Simulation summary

1. Zn2AuBa (space group R3m, no. 160), in the BaCuZn2 lattice: r2SCAN DOS within ~0.2 eV of EF 0.501 states/eV per atom, Fermi-surface average of vF 6.237 10⁵ m/s, orientationally averaged unscreened plasma frequency 5.418 eV, unscreened plasma energy in the basal plane 6.358 eV, c-axis unscreened plasma energy 2.691 eV, directionally averaged resistivity–mean free path product 13.79 10⁻¹⁶ Ω m²
2. NbTaGe (space group Fmmm, no. 69), uniaxial strain ∥ [001]: +2%: LDA DOS within ~0.2 eV of EF 0.675 states/eV per atom, energy difference ΔE with respect to the unstrained lattice 5.518 meV atom⁻¹, uniaxial stress (tension positive) 5.129 GPa
3. ZrSiO4 (space group I-4, no. 82), in the TiSiO4 lattice: HSE06 calculated Eg^dir 6.665 eV
4. PtZr6Sb2 (space group P-62m, no. 189), +3.6% (11-20) biaxial strain, out-of-plane dimension fixed: r2SCAN+SOC calculated electronic band gap 0.00 eV
5. ZnMo4SiC2 (space group P-6m2, no. 187): PET-MAD-S 1.6 (machine-learned potential) shear modulus (VRH average) 84.98 GPa, polycrystalline Young's modulus (Hill) 221.2 GPa, C11 282.3 GPa, C12 117.9 GPa, C13 157.8 GPa, C33 239.9 GPa
6. CdNaRb2F6 (space group Fm-3m, no. 225): HSE06 volume per atom 17.0 Å³/atom
7. Nb4Ta2C3 (space group P-3m1, no. 164): LDA (VWN) DOS within ~0.2 eV of EF 0.331 states/eV per atom
8. Ni8MoCr (space group P4/m, no. 83): PBEsol (remark: without LO-TO splitting) highest optical phonon frequency at Γ 283 cm^-1
9. HgCdO2 (space group I-42d, no. 122): MACE-MPA-0 (machine-learned potential) volume per atom 17.9 Å³/atom; vs expt.: HgCdO2 (C2/m): volume = 15.04 Å³/atom (diffraction)
10. Cd4SeTe3 (space group Cmmm, no. 65): r2SCAN density 7.047 g/cm^3, nearest-neighbor distance averaged over all atoms 2.961 angstrom, cell length a 8.500 angstrom, lattice parameter b 11.99 angstrom, unit-cell parameter c 4.214 angstrom, mean distance d_avg of the 6 nearest atoms from the Cd site 2.995 angstrom
11. ZrTe (space group P-6m2, no. 187), uniaxial strain ∥ [11-20]: +1.5%: PBEsol DOS within ~0.2 eV of EF 0.154 states/eV per atom, Fermi-surface average of vF 2.666 10⁵ m/s, energy difference ΔE with respect to the unstrained lattice 1.543 meV atom⁻¹, uniaxial stress (tension positive) 1.376 GPa
12. AlScN2 (space group P4/mmm, no. 123), +2.4% equibiaxial strain in (001): PET-MAD-S 1.6+D3(BJ) (machine-learned potential) volume per atom 10.2 Å³/atom
13. Sr4ZnIn (space group P4/mmm), +2.4% uniaxial strain along [001], other dimensions held: PBEsol lowest zone-centre optic mode frequency (negative when imaginary) 32.71 cm^-1
14. YAl2 (space group P6/mmm), +2% biaxial strain in the (0001) plane: HSE06 calculated electronic band gap 0.00 eV; vs expt.: unstrained YAl2 (Fd-3m): band gap = 0 eV (a metal, no gap)
15. ZnGa2Se3Te (space group P1): HSE06 calculated electronic band gap 2.14 eV
16. In2Zn3PdZr2 (space group P-4m2, no. 115), in the Zr2PdCu3In2 lattice: WC DOS within ~0.2 eV of EF 0.420 states/eV per atom
17. Zn4MgSSe4 (space group R3m, no. 160): HSE06 calculated electronic band gap 2.52 eV
18. Zn4HgSeTe4 (space group R3m, no. 160): PET-OMAD-S+D3(BJ) (machine-learned potential) volume per atom 27.1 Å³/atom
19. HfRb2BrI5 (space group I4mm, no. 107): TASK (remark: doubtful) harmonic average of the effective mass of holes over crystal directions 0.891 m0
20. B2Si3GeP2 (space group C2, no. 5): MACE-MPA-0 (machine-learned potential) shear modulus (VRH average) 55.20 GPa, polycrystalline Young's modulus (Hill) 142.5 GPa, maximum zone-centre phonon frequency ω_max of the modelled cell 486.1 cm^-1, mixing energy relative to BSi2P and BGe2P in the I-42d structure -4.217 meV atom⁻¹, Poisson's ratio (Voigt–Reuss–Hill average) 0.290, hardness (Vickers, empirical estimate) 8.336 GPa
21. PbCd2ZnSe4 (space group Pm), +2.4% biaxial strain in the (001) plane: r2SCAN lowest zone-centre optic mode frequency (negative when imaginary) 23.24 cm^-1
22. PtSeTe (space group P-3m1, no. 164): HSE06+D3(BJ) DOS within ~0.2 eV of EF 0.279 states/eV per atom
23. V4SiS8 (space group F-43m, no. 216): PET-OMat-S (machine-learned potential) lowest zone-centre optic mode frequency (negative when imaginary) 94.41 cm^-1
24. Bi2In2Se5 (space group P-3m1, no. 164), -4.5% (0001) biaxial strain, out-of-plane dimension fixed: HSE06+D3(BJ) calculated electronic band gap 0.00 eV